First-principles data

## Mg2LaPt2 (I4/mmm, #139)
r2SCAN meta-GGA results
atomic volume: 21 A^3/atom

## Ni3Ti-type ZrPd3
HSE06 hybrid DFT results
atomic volume: 16 A^3/atom
experiment: volume 15.74 Å³/atom (diffraction)

## Ba3Au (R-3m, #166)
DFT (PBEsol) results
atomic volume: 50 A^3/atom

## Tl2LiAgIBrCl2 (Pmm2, #25)
B3PW91 results
atomic volume: 31 A^3/atom

## Cs2SCl4Br2 (I4/mmm, #139)
r2SCAN+D3(BJ)+SOC results
atomic volume: 31 A^3/atom

## ordered Zr2.5Ti0.5O4 (Cmmm, #65)
DFT (PBEsol) results
atomic volume: 12 A^3/atom

## NbSe2I2 (C2/m, #12)
rev-vdW-DF2 results
atomic volume: 30 A^3/atom

## YPd6Bi (P4/mmm, #123)
PET-OMAD-S (machine-learned potential) results
atomic volume: 17 A^3/atom

## WIr2Al8 (Immm, #71)
r2SCAN meta-GGA results
atomic volume: 15 A^3/atom

## Ru8CoRhNi6 (Cm, #8)
r2SCAN meta-GGA results
atomic volume: 12 A^3/atom

## SrIn2O4 (Fd-3m, #227)
r2SCANh results
atomic volume: 15 A^3/atom
experiment: SrIn2O4 (Pnma): volume 13.10 Å³/atom (diffraction)

## CaAgCu2Ni2 (Imm2)
vdW-DF2 results
atomic volume: 16 A^3/atom

## Rb2KOCl (Cmcm)
HSE06 hybrid DFT results
atomic volume: 30 A^3/atom

## LiAg4Zn4 (I4/mmm, #139)
HSE03 results
atomic volume: 16 A^3/atom

## SrPbSn2O6 (I-42m, #121)
r2SCAN meta-GGA results
atomic volume: 13 A^3/atom

## AgCdGaTe3 (Cc, #9)
PET-OMat-S (machine-learned potential) results
atomic volume: 33 A^3/atom

## NaNi2In2 (P-1, #2)
r2SCAN meta-GGA results
atomic volume: 20 A^3/atom

## ordered HfZr1.5Ti0.5In (Fmmm, #69)
DFT (PBEsol) results
atomic volume: 21 A^3/atom

## LaNi2Zn5 (Immm, #71)
DFT (PBEsol) results
atomic volume: 16 A^3/atom

## MgGa2Te4 (C2, #5)
DFT (PBEsol) results
atomic volume: 31 A^3/atom

## Sc4C2SbTe (P-6m2)
PET-MAD-S 1.6 (machine-learned potential) results
atomic volume: 18 A^3/atom

## Cs2InBr2Cl3 (Fmm2, #42)
DFT (PBEsol) results
atomic volume: 37 A^3/atom

## TiMn4Te4 (I4/m, #87)
DFT (PBEsol) results
remark: doubtful
atomic volume: 19 A^3/atom

## Fe4TeSe3S4 (Cm)
PET-OMat-S (machine-learned potential) results
atomic volume: 16 A^3/atom

## LaYBi (I4/mmm, #139)
SevenNet-0 (machine-learned potential) results
atomic volume: 31 A^3/atom

## Co2Pd2Ni5 (C2/m)
HSE06 hybrid DFT results
remark: doubtful: it relaxed to a cell whose proportions differ from the given one's by over 8%
atomic volume: 13 A^3/atom

## CrRh2 (I4/mmm, #139)
r2SCAN meta-GGA results
atomic volume: 13 A^3/atom

## Ca4Zn3In (Fmmm, #69)
DFT (PBEsol) results
atomic volume: 25 A^3/atom

## Rh2In3 (P-3m1, #164)
r2SCAN+SOC results
atomic volume: 19 A^3/atom

## Na2HgSe2 (I4/mmm, #139)
r2SCAN meta-GGA results
atomic volume: 29 A^3/atom